Calculated properties

We ran VASP (PBEsol) on MoS2:Nb (N_Nb = 10^17 cm⁻³, T_growth = 700 °C, anion share = 0) (remark: an upper limit) and found that its base-10 logarithm of the compensating charge per cubic centimeter is 12. When orthorhombic CaBiO2Br (Cmmm, no. 65) is calculated with DFT-PBEsol, the calculated min. direct gap is 3.01 eV. When trigonal strontium magnesium hydride (Sr2MgH6) (P-3m1, no. 164) is calculated with DFT (r2SCAN), the V/N is 12.1 Å^3/atom. We ran our DFT code (PBEsol) on HfO2: the (−111) surface of monoclinic HfO2 with 1 C, 2 F and 3 H added, structure 84750e and found that its energy change from the start is -5.48 eV. When tetragonal praseodymium ruthenium germanide (PrRuGe) (P4/nmm, no. 129) is calculated with DFT (r2SCAN) (remark: 4f moments left out), the magnetic moment is 0.00 μB/atom. In the lab, Hg(NO3)2 (phase not stated) shows a density of 4.3 g/cm³ (298 K). When orthorhombic Hg(NO3)2 (Ccce, no. 68) is calculated with r2SCAN+rVV10, the mass per unit volume is 5.58 g/cm3, the energy above the convex hull of competing phases is 78 meV/atom and the E_coh per atom is 3.35 eV/atom. We ran r2SCAN, with faces that a learned potential relaxed and DFT didn't on wolframite-type ScNbO4 (P2/c) and found that its formation energy of a 5 nm nanoparticle from MLIP-relaxed slabs (no DFT relaxation) is -3.233 eV/atom. We ran DFT (r2SCAN) on K3VO4 (Pnma) and found that its electronic contribution to the dielectric constant from r2SCAN is 2.62. We ran r2SCAN (on a learned potential's structures, which DFT didn't relax again where its forces were small, with any size correction from that potential's own relaxations) on tetragonal Pb2OF2 (P4_2/nmc, no. 137) and found that its 3D percolation barrier for vacancy-mediated F migration is 0.41 eV. We ran DFT (r2SCAN) on rhombohedral dysprosium bismuth oxide (DyBi3O6) (R-3, no. 148) and found that its mass per unit volume is 8.52 g/cm3 and its energy above the convex hull of competing phases is 72 meV/atom. We ran the study of a defect (r2SCAN+rVV10, against HSE06's band edges, with one trapped carrier's self-interaction removed) on the K(Ba) defect in rock salt barium polonide and found that its ΔHf of the defect at EF = E_VBM + Eg/2 in its most favorable growth limit is 0.01 eV. When PdPtCu (P2/m) is calculated with DFT (r2SCAN), the shear elastic modulus is 71 GPa and the Young's modulus (Y) is 192 GPa. Experiment gives ScP (Fm-3m) a band gap of 1.1 eV. We ran r2SCAN+rVV10 on ScP (F-43m) and found that its calculated bandgap is 1.88 eV. When AlSb:Zn (N_Zn = 10^19 cm⁻³, T_growth = 700 °C, anion share = 0.6) is calculated with VASP (PBEsol with hybrid band edges), the log₁₀ of the free-hole density nh in cm⁻³ is 19.00, the acceptor ionization energy EA is 0.0335 eV and the chemical-potential supersaturation is -0.248 eV. We ran DFT (r2SCAN) on SiO2: α-quartz with 1 B added, and 1 O and 1 Si removed, in charge state −1, structure c30c66 and found that its energy change from the start is -1.12 eV. When rhombohedral terbium scandium phosphide (TbScP2) (R-3m, no. 166) is calculated with DFT (r2SCAN), the E_f is -1.76 eV/atom. We ran learned potential, on a structure that it relaxed and DFT didn't on the (011) surface of MnP-type palladium monogermanide and found that its E_ads(H) from an ML potential on its own relaxed geometry without DFT relaxation is -0.18 eV, its E_ads(O) from an ML potential on its own relaxed geometry without DFT relaxation is 1.17 eV and its hydrogen adsorption energy minus oxygen adsorption energy from a machine-learning force field (MLFF), on an MLFF-optimised structure not optimised by DFT is -1.34 eV. We ran VASP (PBE, initial state) on H3CO–Si–NH–Si–H dimers at +2% strain and found that its Si 2p XPS shift of the right-hand atom is 0.21 eV. When orthorhombic gallium aluminum arsenide (Ga4AlAs5) (Cmc2_1, no. 36) is calculated with DFT (r2SCAN), the electronic contribution to the dielectric constant from r2SCAN is 10.27. When trigonal Ca2H3Br (P-3m1, no. 164) (gap: HSE06) is calculated with the Bethe-Salpeter equation (on r2SCAN's bands), the E(first bright exciton) − E(S1) is 0.000 meV. We ran our DFT code (PBEsol) on ZrO2: monoclinic ZrO2 with 1 C and 2 Si added, and 2 Zr removed, structure da3343 and found that its energy change from the start is -0.93 eV. We ran DFT (r2SCAN) on tetragonal Mg-Rh-Pt-Al compound Mg4Rh3PtAl (I4mm, no. 107) and found that its mass per unit volume is 7.63 g/cm3, its energy above the convex hull of competing phases is 22 meV/atom, its E_coh per atom is 4.34 eV/atom and its N(EF) is 0.21 per eV per atom. Measurements on NaTaO3 (Pnma) find a volume of 11.74 Å³/atom (diffraction). We ran DFT (r2SCAN) on rhombohedral sodium tantalate (R-3, no. 148) and found that its V/N is 12.8 Å^3/atom. When 6R-tantalum diselenide is calculated with optB86b-vdW, the magnetic moment is 0.00 μB/atom. We ran r2SCAN+rVV10 on the (107) surface of alpha-ThSi2-type ytterbium disilicide and found that its surface energy is 1.14 J m⁻². We ran DFT (r2SCAN) on orthorhombic barium lanthanum nickel nitride (BaLaNi2N2) (Pmc2_1, no. 26) and found that its mass per unit volume is 6.49 g/cm3, its energy above the convex hull of competing phases is 86 meV/atom, its E_coh per atom is 4.87 eV/atom and its N(EF) is 0.43 per eV per atom. We ran DFT (r2SCAN) on the (100) surface of orthorhombic magnesium nickel silicide (MgNiSi) (Pnma, no. 62) (no spin) and found that its surface energy is 1.36 J m⁻². We ran DFT (r2SCAN) on the (001) surface of Zr2GaAl2Sn (Pmma) and found that its surface energy is 0.92 J m⁻². We ran PBEsol against the same mixture on orthorhombic Sr3PO4N (Fmm2, no. 42) (compare: mixture) and found that its formation energy with respect to competing phases (PBEsol) is 25 meV/atom. When tetragonal Pt-Zn-Ga compound Pt2ZnGa (P4/mmm, no. 123) is calculated with DFT (r2SCAN), the magnetic moment is 0.00 μB/atom. When monoclinic lead platinum bromide (Pb2PtBr6) (P2_1/c, no. 14) is calculated with r2SCAN+rVV10, the V/N is 29.2 Å^3/atom. We ran r2SCAN+rVV10 on tetragonal copper gallium telluride (CuGa5Te8) (P-42m, no. 111) and found that its mass per unit volume is 5.72 g/cm3, its energy above the convex hull of competing phases is 7 meV/atom and its E_coh per atom is 3.17 eV/atom.